Computed values

formula, space group, case, theory, remark, result, measured
antiperovskite Ni3GaC, -, -, MACE-MPA-0 (machine-learned potential), -, G_Hill 52.23 GPa; Young's modulus (Voigt–Reuss–Hill average) 142.0 GPa; second-order elastic constant C11 289.8 GPa; second-order elastic constant C12 106.7 GPa; second-order elastic constant C44 35.21 GPa; Voigt-Reuss-Hill Poisson ratio ν_VRH 0.359, -
Ba2SeH2, I4/mmm, +0.8% uniaxial strain along [100], HSE06, doubtful: two programs disagree under PBEsol, directional harmonic mean hole mass ⟨1/mh*⟩⁻¹ 2.094 m_e, -
D03 Fe3Ge, -, -, WC, -, net magnetization 1.28 Bohr magnetons per atom, saturation moment per atom = 1.323 μB (saturation magnetisation)
CrCo, Pnma, at 5 GPa, r2SCAN, -, DOS within ~0.2 eV of EF 1.114 states/eV per atom, -
CsRb2RhO4, I-4m2, -1% uniaxial strain along [001], HSE06, -, highest spin moment of any atom 0.922 μ_B; strain energy 0.288 meV atom⁻¹; uniaxial stress σ (positive in tension) -0.303 GPa, -
ZrGe2, P6/mmm, -, PBEsol, -, DOS within ~0.2 eV of EF 0.561 states/eV per atom; Fermi velocity averaged over the Fermi surface 6.415 10⁵ m/s; energy relative to the P6222 phase 437.9 meV atom⁻¹, -
4H-Si, -, -, Tersoff (force field), -, second-order elastic constant C44 45.39 GPa; Voigt-Reuss-Hill Poisson ratio ν_VRH 0.275; estimated Vickers hardness (empirical correlation) 7.832 GPa; longitudinal acoustic velocity (polycrystalline average) 8.469 km/s; transverse sound velocity vt of the polycrystalline aggregate 4.720 km/s; Debye temperature from elastic constants 576.1 K, "Si (Fd-3m): longitudinal speed of sound = 8.97 km/s, transverse speed of sound = 5.35 km/s (298 K, isotropic average from elastic moduli); Si (cubic, Fd-3m): Knoop hardness = 1150 kgf/mm² (298 K); Si (diamond cubic, Fd-3m): Poisson's ratio = 0.28 (300 K, (100) orientation); Si (diamond, Fd-3m): Debye temperature = 640 K (300 K)"
YCoAlGa, Cmc21, -, PET-OMat-S (machine-learned potential), -, bulk modulus B 87 GPa, -